Calculated properties

Mg4Ag3Au (#229), neutral Mg-on-Au antisite, 64-atom supercell, referenced to the pure elements by rev-vdW-DF2 (remark: doubtful: it includes the strain energy of another functional's geometry) => formation energy E_f 1.20 eV
PbBr2 (#64), two-dimensional structure, 1 monolayer by HSE06@PBE => electron affinity 3.95 eV
MoSSe (P-3m1), sheet, 3 layers by PBE+D3(BJ) => calculated E_gap 0.71 eV [measured: MoSSe (P3m1): optical gap 1.68 eV (film, 1 layer, photoluminescence)]
K2TiF6 (P-3m1), (10-10) surface, 20.2 Å film by PET-MAD-S 1.6 (machine-learned potential) => γ_surf 0.28 J/m2
Zr4CN3 (C2/m), (010) surface, 4.9 Å film by PBEsol => average DOS within approximately ±0.2 eV of the Fermi level 0.477 states/eV per atom
InGa3Sb4 (P-43m), neutral Li interstitial, 32-atom cell, from the pure elements by PET-OMAD-S (machine-learned potential) => formation energy E_f -0.65 eV
ThGe2, slab cut parallel to the (001) plane, thickness ~10 Å, Hf replacing the outermost Th atoms by PBEsol => work function 4.25 eV
Hf2TiSiO8 (P2) by PBEsol => avg. distance from Ti to its 6 NNs 1.972 Å, avg. distance from Si to its 6 NNs 1.819 Å
CuPt-ordered InGaP2 (#160), neutral In-on-P antisite (next to 1 Ga and 3 In), supercell of 28 atoms by LDA => total spin magnetic moment of the cell 0.000 μ_B, maximum site-projected spin moment 0.000 μ_B
AuCd-type MoPt (001), 19.7 Å thick layer by PBEsol => average nearest-neighbor distance 2.705 Å, vertical distance between the film's topmost and bottommost nuclei 17.75 Å, smallest interatomic separation 2.676 Å
Li4Pt4ZnGa7 (#38), dopant pair: middle by PBEsol (remark: doubtful) => average DOS within approximately ±0.4 eV of the Fermi level 0.246 states/eV per atom, binding energy Eb of the defect pair (negative for attraction) 0.005 eV
Li2TaNbO6 (#148), Sn substitutional on Ta, 1 out of 4 by vdW-DF-C09 (remark: doubtful: the moment doesn't fit the electron count, so bands are partly filled on this k-mesh) => calculated largest spacing between adjacent energy levels near the Fermi level 2.609 eV, calculated occupied-unoccupied gap 0.000 eV
Ga3AlAs2Bi2 (Cm), (010) surface, 8.6 Å film by PBE => electron affinity 3.80 eV
Ga3AsSb2 (100) (#44), 8.4 Å thick layer by RPBE (remark: doubtful: it includes the strain energy of another functional's geometry) => γ_surf 0.34 J/m2
arsenopyrite-type RuSbS (001), 5.7 Å thick layer by PBEsol => average nearest-neighbor distance 2.377 Å, vertical distance between the film's topmost and bottommost nuclei 3.967 Å, smallest interatomic separation 2.275 Å
Ga2BiSe4 (P4/nnc), Al substituting for Ga (site 1 of 2), 1 in 8 by LDA (remark: doubtful: it includes the strain energy of another functional's geometry) => substitution energy E_sub -0.72 eV
Bi2Sb2Se3Te3, neutral missing Se atom (site 2 of 3) in a sheet, supercell of 20 atoms by PBEsol (remark: doubtful) => VBM depth below vacuum 5.02 eV
Sn4S5Se3 (#156), two-dimensional structure, 2L by HSE06@PBE => calculated E_gap 1.56 eV [measured: bulk SnS1.25Se0.75 (alloy, P-3m1): optical gap 1.71 eV (300 K, piezoreflectance)]
VO2(R), (001) facet, 5.6 Å thick layer by PBEsol => work function 4.85 eV [measured: VO2 (P21/c): work function 4.81 eV]
Ta3ZrNb2N3 (#8) by r2SCAN => avg. distance from Nb to its 3 NNs 2.188 Å, avg. distance from Zr to its 3 NNs 2.229 Å
SnGeSi6O16 (#12) by rev-vdW-DF2 => E_form -2.53 eV per atom
CsNiCl3 (#194), Cu substitutional on Ni, x_Cu = 16.7% by r2SCAN => total spin magnetic moment of the cell 11 μ_B, maximum site-projected spin moment 1.578 μ_B
GeSiO4 (C2221), neutral Ge-on-Si antisite, 24-atom cell by PBE => calculated largest spacing between adjacent energy levels near the Fermi level 3.879 eV, calculated occupied-unoccupied gap 3.879 eV
SnGeSi2O8 (#35) by PBE => calculated largest spacing between adjacent energy levels near the Fermi level 2.098 eV, calculated occupied-unoccupied gap 2.098 eV